Simulation summary

ilmenite MgSnO3 / r²SCAN / depth of the hole polaron level 1.81 eV / stabilisation energy of the self-trapped hole relative to the delocalised hole 0.673 eV
orthorhombic Hf2BeB3 (Pmm2) / r²SCAN / ΔHf -0.88 eV per atom
hexagonal Lu2Se (P63/mmc), (20-21)-oriented surface / r²SCAN / surface energy σ 0.97 J/m2
trigonal HfZr2C3 (P-3m1), start: r²SCAN / G0W0 from r2SCAN / G0W0 quasiparticle weight at the Fermi level (r2SCAN starting point) 0.74 / Fermi-level band narrowing in r2SCAN-based single-shot GW -1 % / G0W0 occupied bandwidth (r2SCAN starting point) 5.60 eV
CoNi3Si4 (Pm), (001) surface, no spin / GGA-PBEsol / surface energy σ 2.16 J/m2
dhcp La / r2SCAN+rVV10 / net magnetization 0.00 Bohr magnetons per atom
tetragonal Ca4Bi2O (I4/mmm), magnesium interstitial defect / a hydrogen-like model (on r2SCAN+rVV10's band mass) (remark: a hydrogen-like estimate) / donor ionization energy 0.01 eV / depth of the deepest CTL from the closest band edge 0.02 eV
Sc8PtIn23 (P4/mmm) / r²SCAN / incompressibility 70 GPa
CuHg2AlS4 (I-4), interstitial Na / the study of a defect (r2SCAN, against HSE06's band edges) / energy of formation of the defect with the Fermi energy at the gap centre, in the growth limit that favours it 1.08 eV / energy to form the interstitial from its elemental reservoir at a mid-gap Fermi level -0.87 eV
monoclinic SnSe3 (P21/m) / optB86b-vdW / atomic volume 27.5 Å³/atom
orthorhombic CuHgInTe3 (C2221) / the study of doping limits (r2SCAN+rVV10, against HSE06's band edges) / p-type doping limit relative to the valence band maximum -0.04 eV / n-type doping limit below the conduction band minimum 0.20 eV
YIn2Te4 (R-3m) / r2SCAN+rVV10 / incompressibility 30 GPa
rhombohedral Eu7Er8VTe16 (R-3m) / r2SCAN+rVV10 / shear modulus G 31 GPa / Young's modulus of elasticity 77 GPa
LiAlO2 (Pna21) / r²SCAN / density 2.72 g cm⁻³ / crystal binding energy relative to isolated atoms 5.67 eV per atom; vs experiment: density 2.685 g/cm³ (β, orthorhombic)
NaSn3Se4 (I4/mmm), (105) surface / r2SCAN+rVV10 / surface energy σ 0.37 J/m2
SmGa2 (P6/mmm) / r²SCAN / density 7.39 g cm⁻³ / ΔE vs. competing phases -69 meV per atom / DOS(EF) 0.38 per eV per atom
orthorhombic Ti3CN2 (Immm), (010)-oriented surface / r²SCAN / r2SCAN Ead(CO) -0.68 eV
catangasite (Ca3Ga3TaSi2O14), (10-10)-oriented surface / r²SCAN / ionization potential (IP) 6.74 eV
β-PtO2 (Pnnm), (110) surface / r²SCAN / work function φ 7.03 eV
triclinic TiTaSbO6 (P-1) / r2SCAN+U / incompressibility 121 GPa
tetragonal Hf2TiO6 (P42/mnm) / HSE / calculated Eg (direct) 4.36 eV / calculated band gap in the presence of spin-orbit coupling 4.31 eV
monoclinic Na2SnTeO6 (P21/c) / HSE / calculated energy band gap 3.05 eV
hexagonal Nb4GaC3 (P63/mmc), neutral carbon vacancy, C-rich conditions / r²SCAN / formation enthalpy 0.64 eV
rocksalt CaTe (Fm-3m) / HSEsol / calculated energy band gap 2.18 eV; vs experiment: optical gap 4.1 eV